formula & symmetry & system & method & theoretical minimum vertical band gap [eV] & measured \\
\hline
SrMg$_2$N$_2$ & P-3m1 & (11-20) surface, d$_{slab}$ = 3.6 Å & DFT-HSE06 & 1.270 & - \\
wurtzite Si$_{0.5}$Ge$_{0.5}$ & - & (10-10) surface, H-terminated 6.8 Å slab & PBE0@PBE & 2.337 & - \\
c-Si & - & (111) surface, H-terminated 6.3 Å slab & DFT-PBEsol & 1.961 & bulk Si (Fd-3m): smallest direct gap 3.4 eV (300 K) \\
BaS$_2$ & C2/c & - & HSE06@PBE & 2.643 & - \\
wurtzite GaP & P63mc & - & HSE06@PBE & 2.137 & GaP (wurtzite, P63mc): band gap 2.13 eV (nanostructure, 4 K) \\
beta-Ge$_3$N$_4$ & - & - & DFT-PBEsol & 1.864 & - \\
wurtzite CdTe & - & (10-10) surface, d$_{slab}$ = 11.9 Å & PBE0@PBE & 2.591 & CdTe (P63mc): band gap 1.47 eV (film, UV-Vis absorption) \\
güggenite (MgCu$_2$O$_3$) & - & (100) surface, d$_{slab}$ = 4.0 Å & DFT (LDA) & 0.210 & bulk MgCu2O3 (Pmmn): band gap 1.0 eV \\